Simulation summary

When MgCN2 (magnesium cyanamide) in P6_3/mmc, No. 194 is calculated with B1WC, the computed smallest direct gap is 5.309 eV.

When cubic BaF2 in Fm-3m (+0.8% biaxial strain in the (110) plane) is calculated with DFT-HSE06, the computed smallest direct gap is 8.834 eV. Measurements on unstrained BaF2 (Fm-3m) find a smallest direct gap of 11.0 eV (far-UV reflectance).

When NaZnAs in P-6m2, No. 187 is calculated with DFT-HSE06, the computed smallest direct gap is 1.007 eV.

We ran DD-RSH-CAM on K2LaYO4 in P2/m, No. 10 (+1.12% [010]/[001] shear strain) and found that its computed smallest direct gap is 6.850 eV.

We ran DFT-HSE06 on Sc3AlN4 in C2/m, No. 12 ((001)-plane biaxial strain: +1.5%) and found that its computed smallest direct gap is 2.294 eV.

We ran WC on LiTiRhGe in F-43m, No. 216 and found that its computed smallest direct gap is 1.591 eV.

We ran GW (G0W0 from r2SCAN) on Cs2ZnO2 in Ibam and found that its computed smallest direct gap is 3.615 eV.

When Pb3S2Se in Immm, No. 71 is calculated with DFT-HSE06, the computed smallest direct gap is 0.852 eV.